Calculated properties

Calculations on SnS in Pnma (+2% [001] uniaxial strain) with GGA-PBEsol (remark: without LO-TO splitting) yield an ω_max(Γ) of 275 cm-1. Calculations on cubic perovskite PbMoO3 (external pressure of 2 GPa) with PET-OMAD-S (machine-learned potential) (remark: without LO-TO splitting) yield an ω_max(Γ) of 578 cm-1. Calculations on a 2D form of ZrPtS4 with GFN1-xTB (tight binding) (remark: without LO-TO splitting) yield an ω_max(Γ) of 312 cm-1. With GGA-PBE, we obtain for NbW in Cmmm (external pressure of 12 GPa) (remark: without LO-TO splitting) an ω_max(Γ) of 250 cm-1. Calculations on NaNbNCl in P-6m2 with MACE-MPA-0 (machine-learned potential) (remark: without LO-TO splitting) yield an ω_max(Γ) of 592 cm-1. With GGA-PBE, we obtain for a 2D form of MoSe2 (uniaxial strain ε_xx = +1%, x ∥ shortest lattice vector) (remark: without LO-TO splitting) an ω_max(Γ) of 343 cm-1. Calculations on Ti6C5N in P-3m1 with SevenNet-0 (machine-learned potential) (remark: without LO-TO splitting) yield an ω_max(Γ) of 702 cm-1. With PET-OMAD-S (machine-learned potential), we obtain for TiTaSiGe in Pmm2 (remark: without LO-TO splitting) an ω_max(Γ) of 422 cm-1. In experiments on PtS2 (P-3m1), the highest zone-centre phonon is 343 cm⁻¹ (film, Raman). Calculations on PtS2 in P-3m1 ((0001) in-plane biaxial strain of -1%) with DFT-LDA (remark: without LO-TO splitting) yield an ω_max(Γ) of 354 cm-1. In experiments on GdScO3 (Pnma), the highest zone-centre phonon is 669 cm⁻¹ (single crystal, polarized Raman scattering at room temperature). Calculations on GdScO3 in Pmm2 with MACE-MPA-0 (machine-learned potential) (remark: without LO-TO splitting) yield an ω_max(Γ) of 566 cm-1. With MACE-MPA-0 (machine-learned potential), we obtain for ZrTi5C2N2 in C2 (remark: without LO-TO splitting) an ω_max(Γ) of 592 cm-1. With SevenNet-0 (machine-learned potential), we obtain for Cu2GaInO4 in P-3m1 (remark: without LO-TO splitting) an ω_max(Γ) of 719 cm-1. With CHGNet 0.3.0 (machine-learned potential), we obtain for L10 NiPt in P4/mmm (remark: without LO-TO splitting) an ω_max(Γ) of 192 cm-1. Calculations on Ga2CuIn in P4/mmm with MACE-MPA-0 (machine-learned potential) (remark: doubtful: it relaxed to a cell whose proportions differ from the given one's by over 8%; without LO-TO splitting) yield an ω_max(Γ) of 148 cm-1. With r2SCAN meta-GGA, we obtain for a 2D form of GaSBr (under an in-plane biaxial strain of +1%) (remark: without LO-TO splitting) an ω_max(Γ) of 344 cm-1. With DFT-LDA, we obtain for alpha-SnO ((001) in-plane biaxial strain of -0.75%) (remark: without LO-TO splitting) an ω_max(Γ) of 484 cm-1. With r2SCAN+rVV10, we obtain for GeSSe in P3m1 (remark: without LO-TO splitting) an ω_max(Γ) of 363 cm-1. With MACE-MPA-0 (machine-learned potential), we obtain for VMoN2 in P-6m2 ((0001) in-plane biaxial strain of -1%) (remark: without LO-TO splitting) an ω_max(Γ) of 583 cm-1. With GGA-PBEsol, we obtain for AgCu2Al in Fm-3m (remark: without LO-TO splitting) an ω_max(Γ) of 249 cm-1. As measured, unstrained LaSO (Cmce) has a highest zone-centre phonon of 498 cm⁻¹ (powder, Raman). Calculations on LaSO in Cmce (+1.5% uniaxial deformation along [100], cell otherwise fixed) with MACE-MPA-0 (machine-learned potential) (remark: without LO-TO splitting) yield an ω_max(Γ) of 463 cm-1. With GGA-PBEsol, we obtain for YSc2AlN4 in I4/mmm (remark: without LO-TO splitting) an ω_max(Γ) of 538 cm-1. Calculations on SnHfO4 in Cmmm with CHGNet 0.3.0 (machine-learned potential) (remark: without LO-TO splitting) yield an ω_max(Γ) of 686 cm-1. Calculations on La4Y2O9 in R3 ((0001) in-plane biaxial strain of +1%) with GGA-PBEsol (remark: without LO-TO splitting) yield an ω_max(Γ) of 532 cm-1. With GGA-PBEsol, we obtain for CaAgAs in P63/mmc (remark: without LO-TO splitting) an ω_max(Γ) of 230 cm-1.